Hf4S2Se5Te (P3m1) by r²SCAN => D(E) averaged from about 0.4 eV below to about 0.4 eV above EF 0.175 states/eV per atom
rhombohedral Br2 Ge1 Y2 (R3̄m, rhombohedral) by LDA => Hill-averaged shear modulus GH 16.96 GPa, Young's modulus (Voigt–Reuss–Hill average) 43.25 GPa, stiffness matrix element C11 75.33 GPa, stiffness matrix element C12 25.38 GPa, stiffness matrix element C13 16.11 GPa, stiffness matrix element C33 39.95 GPa
normal spinel Mg₂TiO₄ by PBEsol (remark: without LO-TO splitting) => highest optical phonon frequency at Γ 763 1/cm [expt.: Mg2TiO4 (alloy, Fd-3m): highest zone-centre phonon = 728 cm⁻¹ (Raman spectroscopy)]
trigonal K1 Li1 O2 Zn1 (P3m1, trigonal) by MACE-MPA-0 (machine-learned potential) => bulk modulus B 66 GPa
tetragonal Al1 Nb1 Ni1 Ru1 (I4̄m2, tetragonal), pressurized to 8 GPa by rSCAN => D(E) averaged from about 0.2 eV below to about 0.2 eV above EF 0.566 states/eV per atom, mean magnitude of the group velocity on the Fermi surface 2.480 10⁵ m/s
tetragonal As1 O4 Sc1 (I4₁/a, tetragonal) by HSE06 => calculated minimum direct energy gap 5.899 eV
orthorhombic Ga3 La2 Pt1 (Imm2, orthorhombic) by HSE06 => calculated bandgap energy 0.0 eV
monoclinic ordered Sn₀.₃₇₅Si₀.₁₂₅Ge₀.₅ (Cm, monoclinic), -1.5% [001] uniaxial strain by PBEsol => mean atomic volume 27 Å3/atom
rhombohedral ordered CdSe₀.₂Te₀.₈ (R3m, rhombohedral) by PBEsol => lowest ω_opt(Γ) (< 0 if imaginary) 20.92 1/cm
tetragonal Ba1 Ga1 Zn3 (I4mm, tetragonal) by r²SCAN => D(E) averaged from about 0.2 eV below to about 0.2 eV above EF 0.535 states/eV per atom, orientationally averaged unscreened plasma frequency 4.874 eV, bare in-plane plasma frequency ωp,ab 4.840 eV, c-axis Drude plasma frequency 4.943 eV, orientationally averaged ρλ figure of merit 14.46 10⁻¹⁶ Ω m², resistivity–mean free path product in the basal plane 13.57 10⁻¹⁶ Ω m²
orthorhombic Al2 Mo3 V6 Zn1 (Immm, orthorhombic) by BEEF-vdW => mean atomic volume 14 Å3/atom
pyroxene-type BiGaO₃, +2.4% [001] uniaxial strain by r²SCAN => distance from gallium to the furthest atom in its first coordination sphere 1.870 Å, average Poisson strain -0.582 %
MgTe (F-43m), +2.4% uniaxial strain along [110], other dimensions held by MACE-MPA-0 (machine-learned potential) => energy difference ΔE with respect to the unstrained lattice 3.148 meV/atom, stress along the uniaxial loading direction (positive for tension) 1.190 GPa
Mg3Y2Sc (P4/mmm) by r²SCAN => calculated bandgap energy 0.0 eV
Y3InN (Pm-3m) by HSE06 => lowest ω_opt(Γ) (< 0 if imaginary) 114.9 1/cm
tetragonal Ca1 Ga2 Ni1 Pt1 (I4̄m2, tetragonal) by r²SCAN => ρλ product along [001] 13.56 10⁻¹⁶ Ω m²
LiSnGaF6 (P312) by PET-MAD-S 1.6 (machine-learned potential) => stiffness matrix element C44 34.39 GPa, ν_VRH 0.327, longitudinal wave velocity of the polycrystalline aggregate 4.696 km s⁻¹, polycrystalline shear wave velocity 2.383 km s⁻¹, Debye temperature (elastic) 336.5 K
trigonal In1 La1 Si2 (P3̄m1, trigonal), -3% (112̄0) biaxial strain by r²SCAN => mean atomic volume 23 Å3/atom
monoclinic Cu2 Ni1 O4 Si1 (P2/m, monoclinic) by PBE0 => highest spin moment of any atom 1.711 Bohr magnetons
orthorhombic Be2 Hg2 S1 Te3 (Pmm2, orthorhombic), -2% (001) biaxial strain by evGW0@r2SCAN => calculated minimum direct energy gap 1.043 eV
tetragonal Ag1 Mg1 Sn2 Sr1 (I4̄m2, tetragonal) by PBEsol => lowest ω_opt(Γ) (< 0 if imaginary) 38.74 1/cm
trigonal Bi2 In3 P1 (P3m1, trigonal) by rev-vdW-DF2 => mean atomic volume 35 Å3/atom
rhombohedral Be1 Se1 Te1 Zn1 (R3m, rhombohedral) by LDA => calculated bandgap energy 1.3 eV
orthorhombic Ba2 Co1 Fe1 Mn2 P4 (C222, orthorhombic), pressurized to 3 GPa by PET-OMAD-S (machine-learned potential) => mean atomic volume 17 Å3/atom